1. Cu2CdSi0.5Ge0.5S4 (space group Pmn21), statistically disordered mixed crystal: HSE06 computed band gap 1.97 eV
2. Ni0.333Zn2.667V2O8 (space group Cmce), statistically disordered mixed crystal: HSE06 computed band gap 4.22 eV
3. Sn0.242Ti0.758Se2 (space group P-3m1), statistically disordered mixed crystal: HSE06 computed band gap 0.50 eV
4. Zn(V0.75Cr0.25)2O4 (space group I41/a), statistically disordered mixed crystal: HSE06 computed band gap 2.82 eV
5. Sr2V0.5Sn0.5O4 (space group I4/mmm), statistically disordered mixed crystal: HSE06 computed band gap 2.78 eV
6. β-PaH3 (space group Pm-3n): r2SCAN computed band gap 0.00 eV
7. CrSeI (space group Cmcm): r2SCAN+rVV10 computed band gap 0.46 eV
8. AlGaP (75.4% Al) (space group F-43m), statistically disordered mixed crystal: HSE06 computed band gap 2.28 eV
9. Be0.375Zn0.625SiN2 (space group Pna21), statistically disordered mixed crystal: HSE06 computed band gap 5.68 eV
10. filled skutterudite Fe4LaP12: r2SCAN computed band gap 0.00 eV; vs observed: band gap 0 eV (a metal, no gap)
11. AgNiS2O8 (space group R-3): r2SCAN computed band gap 0.19 eV
12. RhTaS4 (space group Pmn21): r2SCAN+rVV10 computed band gap 0.52 eV
13. Zn0.857Pb0.143Se (space group F-43m), statistically disordered mixed crystal: HSE06 (remark: The cell didn't keep the structure that is given, since its atoms moved up to 1.3 Å from their sites, so its values are those of a distorted form) computed band gap 1.87 eV
14. Sr2Mo0.75Ru0.25O4 (space group I4/mmm), statistically disordered mixed crystal: HSE06 (remark: One of its two starts of the spins gave no result, and may have been far lower, so its energies are only upper limits) computed band gap 0.86 eV
15. AgIn0.733Rh0.267O2 (space group R-3m), statistically disordered mixed crystal: HSE06 computed band gap 1.71 eV
16. ZnNi2O3(O2) (space group C2/m): r2SCAN computed band gap 0.00 eV